Zr3NbC4 (Pm-3m, #221) | r2SCAN meta-GGA | atomic volume: 12.6 Å^3/atom
CuHgMn2O6 (P1, #1), temperature: 300 | r2SCAN+U | four-phonon contribution to the total scattering rate of heat-carrying phonons at 300 K (BTE, r2SCAN+U): 15.1 % | phonon mean free path at 50% cumulative lattice thermal conductivity at 300 K (BTE, r2SCAN+U): 22.0 nm
BaIn4Se7 (Pc, #7), (102) face | r2SCAN+rVV10 | surface energy γ: 0.51 J m⁻²
V7Pt (Im-3m) | r2SCAN meta-GGA | shear modulus μ: 57 GPa | Young modulus: 156 GPa
Ca2AgGa3 (Cm) | r2SCAN meta-GGA | atomic volume: 21.4 Å^3/atom
La2GeTe4 (I-42d, #122), (001) face | r2SCAN+rVV10 (remark: perhaps lowered by a distortion) | surface energy γ: 0.47 J m⁻²
Th4ZnGa3 (Imm2), (112) surface | r2SCAN meta-GGA | surface energy γ: 1.18 J m⁻²
gallium selenide (P-6m2, #187) | r2SCAN+rVV10 | aa component of the lattice thermal conductivity tensor at 300 K (BTE with r2SCAN force constants): 25.96 W/m-K | lattice thermal conductivity along the b axis at 300 K (BTE, r2SCAN): 25.96 W/m-K | lattice contribution to the c-axis thermal conductivity at 300 K from Boltzmann transport theory at the r2SCAN level: 1.69 W/m-K | thermal-conductivity-weighted median phonon mean free path at 300 K from r2SCAN BTE calculations: 136.9 nm | mean κ_lat at 300 K with no phonon–isotope scattering (r2SCAN phonon BTE): 18.80 W/m-K | four-phonon (4ph) share of scattering among the phonons responsible for heat transport at 300 K from the Peierls–Boltzmann equation in r2SCAN: 9.0 %; vs expt.: thermal conductivity 16.2 W/(m K) (single crystal, in the basal plane, 300 K, read from curves of Guseinov & Rasulov 1966), thermal conductivity 2 W/(m K) (single crystal, along c, 300 K, read from curves of Guseinov & Rasulov 1966)